BLYP gives AgInOS (R3m) an atomic volume of 18.3 Å³ per atom.
rev-vdW-DF2 predicts that GeReS₂Se₂ (No. 156) has an atomic volume of 20.2 Å³ per atom.
MACE-MPA-0 (machine-learned potential) gives O₈SiZr₃ (No. 65) an atomic volume of 11.8 Å³ per atom.
MACE-MPA-0 (machine-learned potential) gives AsCu₂Mn₂Sb (No. 99) (remark: not the ground state) an atomic volume of 16.1 Å³ per atom.
PBE+D3(BJ) predicts that Bi₂O₂Se (No. 166) has an atomic volume of 20.2 Å³ per atom. Experimentally, Bi2O2Se (I4/mmm) has a volume of 18.49 Å³/atom (diffraction).
GGA-PBE predicts that CoCu₂ (No. 225) has an atomic volume of 14.1 Å³ per atom.
GGA-PBEsol predicts that Ca5Ga2As6 (Pbam) (-2.4% biaxial strain in the (100) plane) has an atomic volume of 22.6 Å³ per atom. When unstrained Ca5Ga2As6 (Pbam) is measured, the volume is 23.90 Å³/atom (diffraction).
MACE-MPA-0 (machine-learned potential) predicts that AlAs₆Ga₃In₂ (No. 8) (biaxially strained by +1% in the (001) plane) has an atomic volume of 26.0 Å³ per atom.
MACE-MPA-0 (machine-learned potential) predicts that LuMnHg2 (P4/mmm) (-2% biaxial strain in the (100) plane) has an atomic volume of 21.0 Å³ per atom.
GGA-PBE predicts that TiGeO4 (Pmmm) (-2% uniaxial strain along [100]) has an atomic volume of 10.2 Å³ per atom.
GGA-PBEsol predicts that wurtzite BeTe (No. 186) (biaxially strained by -0.75% in the (0001) plane) has an atomic volume of 21.7 Å³ per atom.
PET-OMat-S (machine-learned potential) gives HfSi3CGe3 (Pmm2) an atomic volume of 20.0 Å³ per atom.
r²SCAN predicts that CNTiW (No. 160) has an atomic volume of 10.1 Å³ per atom.
rev-vdW-DF2 gives Nb₄S₅Se₃ (No. 156) (biaxially strained by +1% in the (0001) plane) an atomic volume of 20.8 Å³ per atom.
PET-MAD-S 1.6+D3(BJ) (machine-learned potential) predicts that gray selenium (Se) (remark: doubtful: it relaxed to a cell whose proportions differ from the given one's by over 8%) has an atomic volume of 27.6 Å³ per atom. As measured, it has a volume of 26.10 Å³/atom (diffraction).
MACE-MPA-0+D3(BJ) (machine-learned potential) gives Cd₈Se₃Te₅ (No. 6) (-1.2% strain applied along the [010] axis) an atomic volume of 32.5 Å³ per atom.
PET-MAD-S 1.6 (machine-learned potential) gives PdSi₄Ti₃ (No. 6) (biaxially strained by -1% in the (001) plane) an atomic volume of 14.8 Å³ per atom.
WC predicts that MoNbP₄Ta₂ (No. 156) (biaxially strained by +1.5% in the (0001) plane) has an atomic volume of 15.6 Å³ per atom.
GGA-PBE predicts that Mo₂NbSe₄ (No. 12) has an atomic volume of 19.4 Å³ per atom.
GGA-PBE gives Ge₆SiSn (No. 156) an atomic volume of 25.0 Å³ per atom.
SevenNet-0 (machine-learned potential) gives AlO₄Ta (No. 12) (biaxially strained by -3% in the (001) plane) an atomic volume of 11.6 Å³ per atom. As measured, unstrained AlO4Ta (C2/m) has a volume of 11.73 Å³/atom (diffraction).
PBEsol+D3 gives Pb₅SiSn₂ (No. 156) an atomic volume of 35.6 Å³ per atom.
r²SCAN predicts that CrOsO6 (P4/mbm) has an atomic volume of 11.9 Å³ per atom.
GGA-PBEsol gives BaHfN₂ (No. 160) (biaxially strained by +2.4% in the (0001) plane) an atomic volume of 20.0 Å³ per atom.